YGaAl2N4 [P-42m]
functional: SevenNet-l3i5 (machine-learned potential)
volume: 13 Å³/atom

demicheleite-(Br) (bismuth sulfobromide) [Pnma]
functional: LDA (VWN)
calculated energy band gap: 1.8 eV
measured: optical gap = 1.96 eV (optical absorption)

As$_2$Ba$_2$Sn [Cmc2$_1$]
functional: PBEsol
density: 5.672 g/cc
average nearest-neighbor distance: 2.909 Å
cell length a: 4.307 Å
lattice constant b: 20.93 Å
lattice constant c: 7.056 Å
average Sn-site bond length (4 nearest neighbors): 2.915 Å

boron nitride [Fmm2], uniaxial strain ∥ [010]: -3%, transverse dimensions constant
functional: GFN1-xTB (tight binding)
m$_e$*: 0.93 m_e

Bi$_2$OSi$_2$ [I4/mmm]
functional: rSCAN
DOS within ~0.2 eV of E$_F$: 0.339 states/eV per atom

HfO$_6$Si$_2$ [C2]
functional: PBE
lowest zone-centre optic mode frequency (negative when imaginary): 70.79 cm-1
orientationally averaged electronic relative permittivity ε$_r$,∞: 2.592

AlCd [R-3m]
functional: PBEsol
B$_0$: 69 GPa

ordered Co$_2$In$_{0.5}$Al$_{0.5}$B$_2$ [Cmmm]
functional: PET-OMat-S (machine-learned potential)
volume: 10 Å³/atom

ordered W$_{0.75}$Mo$_{0.25}$S$_2$ [P-6m2]
functional: optB86b-vdW
calculated energy band gap: 0.8 eV
measured: W0.75Mo0.25S2 (alloy, P63/mmc): band gap = 2.27 eV (1 layer, 300 K, scanning tunnelling spectroscopy)

ZnCuSn2O6 [Cm]
functional: PBE
average Cu-site bond length (4 nearest neighbors): 1.978 Å

silver [Im-3m]
functional: PBEsol
total DOS at the Fermi energy: 0.285 states/eV per atom
average Fermi velocity: 13.78 10⁵ m/s
c$_{11}$: 110.0 GPa
c$_{12}$: 120.6 GPa
c$_{44}$: 68.25 GPa

Mn2AlP [P21]
functional: PBE
magnetic moment: 0.5 μB/atom

Al$_2$Cu [P4/mmm]
functional: PBE+D3(BJ)
calculated energy band gap: 0.0 eV
measured: Al2Cu (Al2Cu type, I4/mcm): band gap = 0 eV (a metal, no gap)

WMo3Te8 [Imm2], +2% biaxial strain in the (010) plane
functional: rev-vdW-DF2
half-trace of the in-plane stress tensor (compression negative): 2.820 GPa

Br$_3$Cl$_3$Cs$_2$Te [R3m]
functional: PBEsol
volume: 34 Å³/atom

ordered Mg$_{0.5}$Zn$_{0.5}$O [P3m1]
functional: SevenNet-0 (machine-learned potential)
volume: 12 Å³/atom